## zinc-blende GaP (space group F4̄3m, no. 216)
B3LYP results
lattice constant a: 5.531 Å
measured: a = 5.45 Å (300 K)

## orthorhombic terbium scandium oxide TbScO₃ (space group Pnma, no. 62)
r2SCAN0 results
remark: 4f levels left out
calculated band gap: 7.55 eV
measured: TbScO3 (Pnma): band gap 5.61 eV (film, ellipsometry)

## calcite-type CoCO₃
HSEsol results
volume: 9.1 Å³/atom
measured: volume 9.37 Å³/atom (diffraction)

## bcc V
PBEsol results
bulk modulus: 198 GPa
measured: bulk modulus 158 GPa

## cubic MnKF₃
LDA results
isotropic shear modulus: 30.8 GPa
isotropic Young's modulus: 82.2 GPa
isotropic Poisson's ratio: 0.335
elastic constant C11: 145 GPa
elastic constant C12: 52.2 GPa
elastic constant C13: 52.2 GPa
measured: shear modulus 32.5 GPa (VRH average of elastic constants of Aleksandrov et al.), Poisson's ratio 0.294 (cubic perovskite, 298 K, Hill average of single-crystal elastic constants, ultrasonic pulse), C11 114.6 GPa (perovskite, single crystal, 298 K, Brillouin light scattering), C12 40.5 GPa (perovskite, single crystal, 298 K, Brillouin light scattering)

## scheelite ZrGeO₄, on the r2SCAN structure
RPA results
bulk modulus: 236 GPa
measured: bulk modulus 238 GPa

## double perovskite NbAlCa₂O₆
r2SCAN+D4 results
calculated band gap: 4.05 eV

## cubic Laves phase V₂Hf
PBEsol results
magnetic moment: 0.00 μB/atom